Calculated properties

B3 MgSe(1 1 0) surface, 16.8 Å film
functional: HSE06@PBE
electron affinity: 3.19 eV

WTeO6(10-10) surface (R-3, #148), 5.9 Å film
functional: HSEsol
electron affinity: 6.38 eV

BN (P-6m2, #187), 2D sheet, 4 layers
functional: HSE06@PBE
remark: doubtful
electron affinity: 1.04 eV
experimental value: BN (cubic, F-43m): electron affinity = -0.3 eV

In4Se3(1 1 0) surface (Pnnm, #58), 9.3 Å film
functional: DFT (LDA)
electron affinity: 4.68 eV

GeSe2 (Fdd2), (010) surface, 9.8 Å film
functional: DFT-PBEsol
electron affinity: 4.67 eV

ZnSnN2 (R3m), (11-20) surface, 6.8 Å film
functional: DFT-PBE
electron affinity: 4.95 eV

2H-CuGaO2(10-10) surface, 12.7 Å film
functional: r2SCAN+D3(BJ)-ATM
electron affinity: 4.02 eV

ZnGaPS(11-20) surface (R3m, #160), 5.7 Å film
functional: DFT-PBE
electron affinity: 4.48 eV

altaite (PbTe), (0 0 1) surface plane, 12.9 Å film
functional: optB88-vdW
electron affinity: 3.77 eV
experimental value: PbTe (Fm-3m): electron affinity = 4.6 eV

SnGeSb4Te8 (C2/m, #12), 2D sheet, 1 layer
functional: DFT (LDA)
electron affinity: 4.22 eV

tetragonal TlInSe2(1 0 1) surface, 7.8 Å film
functional: DFT-PBEsol
electron affinity: 3.65 eV

rucklidgeite (PbBi2Te4) (R-3m, #166), 2D sheet, 1 layer
functional: rev-vdW-DF2
electron affinity: 4.54 eV

GeBi2Te4 (R-3m, #166), 2D sheet, 1 layer
functional: DFT (r2SCAN)
electron affinity: 4.14 eV

GeSb2Se4 (R3m, #160), 2D sheet, 1 layer
functional: DFT (r2SCAN)
remark: doubtful
electron affinity: 5.52 eV

Ga2TeSe (P-3m1), sheet, 3 layers
functional: vdW-DF-cx
remark: doubtful
electron affinity: 4.35 eV

WS2 (P6_3/mmc, #194), 2D sheet, 1 layer
functional: rev-vdW-DF2
electron affinity: 3.90 eV
experimental value: WS2 (R3m): electron affinity = 3.62 eV (film, 1 layer, inverse photoemission with UPS)

InGaAsP (Pmc21), (010) surface, 14.3 Å film
functional: DFT-PBE
electron affinity: 4.10 eV

InAlAsSb(11-20) surface (P3m1, #156), 8.5 Å film
functional: DFT (LDA)
electron affinity: 4.16 eV

BiSb3Se2Te4, 2D sheet
functional: PBE+rVV10L
electron affinity: 4.52 eV

ScSbSe2Te (R3m), sheet, 1 layer
functional: DFT-PBE
remark: doubtful
electron affinity: 4.12 eV

tetradymite-type Sb2SeTe2, 2D sheet, 2 layers
functional: PW91
electron affinity: 4.38 eV

HfSnO4(1 0 0) surface (Cmmm, #65), 6.8 Å film
functional: DFT-PBE
electron affinity: 5.84 eV

beta-PtI2 (P21/c), (001) surface, 13.6 Å film
functional: DFT-PBEsol
electron affinity: 5.18 eV

Li4NH(0 0 1) surface (I4_1/a, #88), 9.8 Å film
functional: DFT-PBEsol
electron affinity: 1.43 eV